According to PBEsol, CaIn (I4/mmm) has an energy of formation of -0.51 eV/atom.
At the r2SCAN+D3(BJ)-ATM level, NaAlTe2 (Amm2) shows an energy of formation of -0.56 eV/atom.
According to PET-OMat-S (machine-learned potential), Ti2Pd2AlP (R3m) has an energy of formation of -0.60 eV/atom.
At the TPSS level, Ta2WMo2C5 (P3m1) (remark: doubtful: it includes the strain energy of another functional's geometry) shows an energy of formation of -0.24 eV/atom.
At the PBE+U level, Ag2Ni2O3 (P212121) shows an energy of formation of -0.62 eV/atom.
At the MACE-MPA-0 (machine-learned potential) level, CuGaBTe4 (I-4) shows an energy of formation of -0.05 eV/atom.
At the PBE level, Lu2MnGa8 (P4/mmm) shows an energy of formation of -0.38 eV/atom.
When HfSiO4 (I41/amd) is measured, the formation enthalpy is -2050 kJ/mol (powder, 298 K, drop solution calorimetry). According to MACE-MPA-0+D3(BJ) (machine-learned potential), HfSiO4 (Cmmm) has an energy of formation of -3.19 eV/atom.